DFT results

compound  symmetry  case  experimental value  method  V/N [A^3/atom]
Al2InNAs2  Cm  -  -  PBEsol  19.2
HfCs2Cl4Br2  I4/mmm  -  -  r²SCAN  33.7
Cs2Te5  C2/m  -  -  vdW-DF3-opt2  40.8
AgKF6  R-3m  at 1.5 GPa  -  PBEsol  14.3
AlIn3P2As2  Pmm2  -  -  SOGGA  25.1
Y3AsTe2  P-3m1  +0.75% biaxial strain in the (0001) plane  -  HSE06  27.6
TiHf2O6  P-31m  -  -  r2SCAN+rVV10  11.4
In2Ag2SeS3  C2  -  -  PET-OMat-S (machine-learned potential)  26.1
antiperovskite Ca3SnO  Pm-3m  +1.5% biaxial strain in the (111) plane  unstrained Ca3SnO (Pm-3m): volume = 22.59 Å³/atom (diffraction)  rSCAN  23.0
AgAl3As2Se2  P-4m2  -  -  PBEsol  23.6
AuLaMgP2  P3m1  -  -  r²SCAN  21.7
ScAgSe2  R-3m  -  -  MACE-MPA-0 (machine-learned potential)  22.6
Mo2W  Fmmm  -  -  PET-OMAD-S (machine-learned potential)  15.5
CsRbMg3SiAs4  P2  -  -  PET-OMAD-S (machine-learned potential)  26.9
Hf2C  P-3m1  -  -  PBEsol  16.1
silica  Ibam  -3.6% uniaxial strain along [100]  unstrained SiO2 (P3221): volume = 12.56 Å³/atom (diffraction)  non-SCC DFTB (tight binding)  12.4
KLi2VO4  I-42m  -  -  PBEsol  12.3
PbMg2SiSb4  I-4  -0.8% biaxial strain in the (001) plane  -  vdW-DF2  36.3
V3Se2  I4/mmm  -  -  r2SCAN+rVV10  16.4
chromium diarsenide  C2/m  +3% uniaxial strain along [001]  -  OFR2  15.2
LaYPt2  Amm2  +0.8% biaxial strain in the (001) plane  -  HISS  24.0
HfNi5  Cmmm  -1.5% biaxial strain in the (100) plane  -  PBEsol  11.6
ilmenite cadmium metastannate  R-3  -  -  LDA  12.5
PbNa2Br4  Cmmm  -  -  rev-vdW-DF2  31.7